First-principles data

| crystal | space group | method | result | measured |
|---|---|---|---|---|
| Ba3Pd2Sb3 | Cmcm, no. 63 | r2SCAN+rVV10 | Bader volume averaged over Ba sites 28.9 Å3; Bader volume averaged over Pd sites 25.1 Å3; Bader volume averaged over Sb sites 35.5 Å3 | - |
| Y3O3Te | R-3, no. 148 | r2SCAN+SOC | hole-band spin splitting 0.00 meV; VB spin-splitting coefficient α 0.00 eV Å; CB spin splitting 0.00 meV; coefficient α of the linear-in-k spin splitting in the conduction band 0.00 eV Å | - |
| ScMg2Sn3 | Cmmm, no. 65 | r2SCAN | 3d-projected electron count per Sc site in the occupied bands 2.1; centre of gravity of the occupied Sc 3d states with respect to the Fermi energy -1.88 eV; 5s-projected electron count per Sn site in the occupied bands 1.6; centre of gravity of the occupied Sn 5s states with respect to the Fermi energy -7.45 eV; 5p-projected electron count per Sn site in the occupied bands 3.2; centre of gravity of the occupied Sn 5p states with respect to the Fermi energy -3.12 eV | - |
| ScCrAsO6 | P4_2nm, no. 102 | r2SCAN+U | m_h* (ab plane) 2.4 m_0; c-axis hole mass m_h,c 4.0 m_0 | - |
| Ba2CuFe2F14 | C2/c, no. 15 | r2SCAN+U | zz component of the Ba electric-field-gradient tensor in its principal axis system -6.28 ×10²¹ V/m²; EFG asymmetry parameter η at the Ba site 0.13; size of the Ba NMR quadrupolar coupling C_Q 35.9 MHz; highest-frequency Ba NQR line 18.0 MHz; zz component of the Cu electric-field-gradient tensor in its principal axis system -7.83 ×10²¹ V/m²; EFG asymmetry parameter η at the Cu site 0.05 | - |
| Ba3ZnNb2O9 | P-3m1, no. 164 | GW (G₀W₀@r2SCAN) | theoretical E_g (direct) 4.90 eV; QP weight at the VBM 0.75; quasiparticle renormalization factor Z at the CBM 0.80; theoretical electronic band gap E_g with SOC included 4.64 eV; theoretical SOC-corrected minimum direct gap 4.89 eV | - |
| Mo5MnRh6 | Cmmm, no. 65 | r2SCAN | DOS(E_F) 0.55 per eV per atom | - |
| PbCrIO6 | P312, no. 149 | r2SCAN | absolute local spin moment on Cr including SOC 2.36 μ_B | - |
| YZr2Cu | Immm, no. 71 | r2SCAN | zz component of the Cu electric-field-gradient tensor in its principal axis system 1.05 ×10²¹ V/m²; EFG asymmetry parameter η at the Cu site 0.07; size of the Cu NMR quadrupolar coupling C_Q 5.60 MHz; highest-frequency Cu NQR line 2.80 MHz | - |
| YbPdPb | P-62m | r2SCAN | interband contribution to ε_2 at 0.5 eV 72; interband contribution to ε_2 at 0.75 eV 38; interband contribution to ε_2 at 1 eV 22; interband contribution to ε_2 at 1.25 eV 28; interband contribution to ε_2 at 1.5 eV 26; interband contribution to ε_2 at 2 eV 21 | - |
| LaCu2Sn2 | C2/m | r2SCAN | 5d-projected electron count per La site in the occupied bands 2.2; centre of gravity of the occupied La 5d states with respect to the Fermi energy -2.29 eV; 4f-projected electron count per La site in the occupied bands 0.2; centre of gravity of the occupied La 4f states with respect to the Fermi energy -1.63 eV; 3d-projected electron count per Cu site in the occupied bands 9.7; centre of gravity of the occupied Cu 3d states with respect to the Fermi energy -3.29 eV | - |
| LaScMgIn | F-43m, no. 216 | r2SCAN | average partial charge on lanthanum by Bader partitioning 0.91 e; average partial charge on scandium by Bader partitioning 1.20 e; average partial charge on magnesium by Bader partitioning 0.00 e; average partial charge on indium by Bader partitioning -2.11 e | - |
| Sr12Au6Al | Im-3 | r2SCAN | Fermi-level DOS including spin-orbit effects 0.76 per eV per atom | - |
| AcScO2S | P4mm | r2SCAN | E_form -3.4 eV atom⁻¹ | - |
| YNbO4 | I4_1/amd, no. 141 | HSE06 | theoretical E_g (direct) 5.69 eV; theoretical electronic band gap E_g with SOC included 5.66 eV | YNbO4 (monoclinic fergusonite, C2/c): band gap 4.56 eV (powder, 300 K, diffuse reflectance) |
| Na4Mn3TiSe8 | R-3m, no. 166 | r2SCAN | theoretical band gap E_g of the nonmetallic spin channel 1.28 eV | - |